DFT results

| formula | space group | case | functional | remark | result | experiment |
|---|---|---|---|---|---|---|
| Ga1 S1 | R3m | 2D form, 2L | PBE0@PBE | - | calculated smallest direct gap 3.717 eV | bulk Ga1 S1 (P63/mmc): smallest direct gap = 2.92 eV (modulated reflectance at room temperature) |
| Mo2Co | I4/mcm | (101) surface, 9.2 Å film | DFT-PBEsol | - | density of states within about 0.2 eV of the Fermi level 1.242 states/eV per atom | - |
| As1 In3 Sb2 | P2<sub>1</sub> | neutral vacancy on the As sublattice, 24-atom simulation cell | DFT-PBE | - | calculated gap between filled and empty levels 0.000 eV | - |
| ZrCo6Ge6 | P6/mmm | - | DFT (LDA) | - | formation energy -0.4 eV per atom | - |
| Al2 As1 In1 Lu2(010) slab | Amm2 | 6.3-Å-thick slab | DFT-PBE | - | density of states within about 0.2 eV of the Fermi level 0.501 states/eV per atom | - |
| As2 P1 Pd4 Sb1 Sr2 | P4mm | - | MS2 | - | calculated band gap 0.0 eV | - |
| Be2 Se2 Te3 Zn3 | Cm | - | PET-MAD-S 1.6 (machine-learned potential) | - | volume 24 Å³ per atom | - |
| orthorhombic tridymite (SiO<sub>2</sub>) | C222<sub>1</sub> | (110)-oriented surface, 4.4-Å-thick slab | DFT-PBEsol | - | ionization potential 8.4 eV | SiO2 (amorphous): ionisation energy = 9.4 eV |
| rock-salt BaTe | Fm-3m | (110) surface, 14.7 Å film | DFT-PBE | - | electron affinity 1.8 eV | BaTe (cubic, Fm-3m): electron affinity = 1.43 eV (298 K) |
| Cd4 Mg1 Se3 Te2(11-20) slab | R3m | 4.4-Å-thick slab | WC | doubtful: it includes the strain energy of another functional's geometry | surface energy 0.3 J/m² | - |
| Si5 Sn3 | R3m | neutral vacancy on the Si sublattice (site 5 of 5), 32-atom simulation cell | DFT-PBE | - | mean outward shift of the defect site's first shell of neighbours -0.189 Å; largest shift of a host atom 0.365 Å | - |
| Cu4 La1 Pd1 | R3m | Au substituting for Pd, 1/4 substitution | DFT-PBEsol | - | substitution energy 0.3 eV | - |
| In4 S1 Se1 Te2 | - | 2D form | MACE-MPA-0 (machine-learned potential) | - | energy of mixing from In4Se3S and In4Te3S as such sheets -0.449 meV/atom | - |
| Cd1 Cu2 S4 Ti1(100) slab | I-42m | 13.6-Å-thick slab | HSE06+D3(BJ) | - | ionization potential 6.9 eV | - |
| MnP-type WP | Pnma | - | vdW-DF-cx | - | density of states within about 0.2 eV of the Fermi level 0.405 states/eV per atom | - |
| Au4 Hf1 Zr1 | C2/m | - | DFT-PBE | - | calculated band gap 0.0 eV | - |
| Cd3 Hg2 S4 Se1 | Cm | neutral Se-on-S antisite (site 3 of 4), 30-atom simulation cell | DFT-PBE | - | mean outward shift of the defect site's first shell of neighbours 0.086 Å; largest shift of a host atom 0.121 Å | - |
| Bi2InSbTe6 | Cm | - | PBE+D3(BJ) | - | formation energy -0.2 eV per atom | - |
| Ge1 Ni1 Ti1 | Pnma | - | RPBE | doubtful: it includes the strain energy of another functional's geometry | formation energy -0.6 eV per atom | - |
| Hf1 Nb1 Si8 Ta6 | Amm2 | - | DFT-PBE | - | calculated band gap 0.0 eV | - |
| C1 Re2 | P6<sub>3</sub>/mmc | - | LAK | - | density of states within about 0.4 eV of the Fermi level 0.229 states/eV per atom | - |
| LaIr3Ge2 | P6/mmm | Zr substituting for La, 1 in 6 | DFT-PBEsol | doubtful: the average over energy may be far from the value at the Fermi level itself, and can even change the other way | density of states within about 0.4 eV of the Fermi level 0.351 states/eV per atom | - |
| TiMo3S8 | P-6m2 | neutral Mo vacancy (site 1 of 2), 36-atom cell | PBE+D3(BJ) | - | density of states within about 0.4 eV of the Fermi level 0.365 states/eV per atom | - |
| B4AsN3 | P-43m | - | GFN1-xTB (tight binding) | - | bulk modulus 280 GPa | - |